[a Pourbaix diagram (r2SCAN+rVV10, with tabulated energies of ions and oxides)] Bi4Te3Se3 in R-3m, no. 166: maximum fraction of atoms other than O and H dissolved or released as gas at pH 7 between −0.7 and 0.7 V = 60 %, volume ratio of oxygen-containing solid products to the parent phase at its least stable potential between −0.7 and 0.7 V at pH 7 = 0.7, maximum Pourbaix decomposition energy at pH 7 from −0.7 to 0.7 V = 0.71 eV/atom
[a Pourbaix diagram (r2SCAN+rVV10, with tabulated energies of ions and oxides)] BaHgSe2 in Amm2, no. 38: maximum fraction of atoms other than O and H dissolved or released as gas at pH 7 between −0.7 and 0.7 V = 75 %, volume ratio of oxygen-containing solid products to the parent phase at its least stable potential between −0.7 and 0.7 V at pH 7 = 0.0, maximum Pourbaix decomposition energy at pH 7 from −0.7 to 0.7 V = 0.61 eV/atom
[a Pourbaix diagram (r2SCAN, with tabulated energies of ions and oxides)] rhombohedral perovskite KNbO3: maximum fraction of atoms other than O and H dissolved or released as gas at pH 7 between −0.7 and 0.7 V = 50 %, volume ratio of oxygen-containing solid products to the parent phase at its least stable potential between −0.7 and 0.7 V at pH 7 = 0.0, maximum Pourbaix decomposition energy at pH 7 from −0.7 to 0.7 V = 0.35 eV/atom
[a Pourbaix diagram (r2SCAN+rVV10, with tabulated energies of ions and oxides)] nevskite (BiSe) in P-3m1: maximum fraction of atoms other than O and H dissolved or released as gas at pH 7 between −0.7 and 0.7 V = 50 %, volume ratio of oxygen-containing solid products to the parent phase at its least stable potential between −0.7 and 0.7 V at pH 7 = 0.0, maximum Pourbaix decomposition energy at pH 7 from −0.7 to 0.7 V = 0.68 eV/atom
[a Pourbaix diagram (r2SCAN, with tabulated energies of ions and oxides)] CuInSe2 in Pna21, no. 33: maximum fraction of atoms other than O and H dissolved or released as gas at pH 7 between −0.7 and 0.7 V = 50 %, volume ratio of oxygen-containing solid products to the parent phase at its least stable potential between −0.7 and 0.7 V at pH 7 = 0.9, maximum Pourbaix decomposition energy at pH 7 from −0.7 to 0.7 V = 0.48 eV/atom
[a Pourbaix diagram (r2SCAN+rVV10, with tabulated energies of ions and oxides)] Tl2Cd3Se4 in C2/c: maximum fraction of atoms other than O and H dissolved or released as gas at pH 7 between −0.7 and 0.7 V = 100 %, volume ratio of oxygen-containing solid products to the parent phase at its least stable potential between −0.7 and 0.7 V at pH 7 = 0.0, maximum Pourbaix decomposition energy at pH 7 from −0.7 to 0.7 V = 0.45 eV/atom